{"formula": "MgF2", "sg": "No. 205", "xc": "DFT-r2SCAN", "remark": "without LO-TO splitting", "highest Γ-point phonon frequency [1/cm]": 475, "measured": "MgF2 (rutile, P42/mnm): highest zone-centre phonon 511.2 cm⁻¹ (single crystal, 300 K, Raman spectroscopy)"}
{"formula": "Rb4HCl2Br", "sg": "No. 10", "case": "uniaxial strain ∥ [100]: +1%", "xc": "PBEsol+D3(BJ)", "remark": "without LO-TO splitting", "highest Γ-point phonon frequency [1/cm]": 478}
{"formula": "MgLaZn", "sg": "No. 189", "xc": "DFT-HSE06", "remark": "without LO-TO splitting", "highest Γ-point phonon frequency [1/cm]": 242}
{"formula": "InS", "sg": "No. 194", "xc": "r²SCAN+D3(BJ)", "remark": "without LO-TO splitting", "highest Γ-point phonon frequency [1/cm]": 296, "measured": "InS (Pnnm): highest zone-centre phonon 317.6 cm⁻¹ (single crystal, 300 K, Raman scattering)"}
{"formula": "Sr3SSe2", "sg": "P-3m1", "case": "-0.5% uniaxial strain along [1-100]", "xc": "HISS", "remark": "without LO-TO splitting", "highest Γ-point phonon frequency [1/cm]": 241}
{"formula": "CsSrBiBr6", "sg": "No. 149", "xc": "DFT-r2SCAN", "remark": "without LO-TO splitting", "highest Γ-point phonon frequency [1/cm]": 159}
{"formula": "Ca2Au2PSb", "sg": "P3m1", "case": "at 4 GPa", "xc": "DFT-PBEsol", "remark": "without LO-TO splitting", "highest Γ-point phonon frequency [1/cm]": 241}
{"formula": "InAl3Sb2P2", "sg": "No. 156", "case": "uniaxial strain ∥ [1-100]: +0.5%", "xc": "PET-MAD-S 1.6 (machine-learned potential)", "remark": "without LO-TO splitting", "highest Γ-point phonon frequency [1/cm]": 426}